Calculated properties

According to WC, barium copper fluoride (BaCuF4) in P4/mbm has a largest spin moment on one atom of 0.699 μB.

At the LDA level, LiBaSb in P63/mmc (remark: without LO-TO splitting) shows a highest zone-center phonon of 357 cm⁻¹.

At the LDA+U level, infinite-layer LaNiO2 (-2.4% biaxial strain parallel to (001)) (remark: doubtful) shows a volume of 12.2 Å³ per atom.

According to PET-MAD-S 1.6 (machine-learned potential), LaCuP in I41md has an elastic constant C44 of 50.88 GPa, a Poisson's ratio (Hill average) of 0.274, a longitudinal speed of sound in a polycrystal of 4.852 km/s, a transverse speed of sound in a polycrystal of 2.709 km/s and an elastic Debye temperature of 331.0 K.

According to r2SCAN, vanadium phosphide in I4_1md has a volume of 13.2 Å³ per atom. Experimentally, VP (P63/mmc) has a volume of 13.62 Å³/atom (diffraction).

According to HSE12s+SOC, Ge5SSe2Te2 in R3m has a computed smallest direct gap of 0.537 eV.

At the r2SCAN level, W3Ta intermetallic in R-3m shows a density of states within about 0.4 eV of the Fermi level of 0.380 states/eV per atom and a highest zone-centre vibration of the computed cell of 207.3 cm⁻¹.

At the MN12-SX level, GaAlN2 in Pmmn (-3% biaxial strain in the (100) plane, other dimensions held) shows a computed smallest direct gap of 4.457 eV.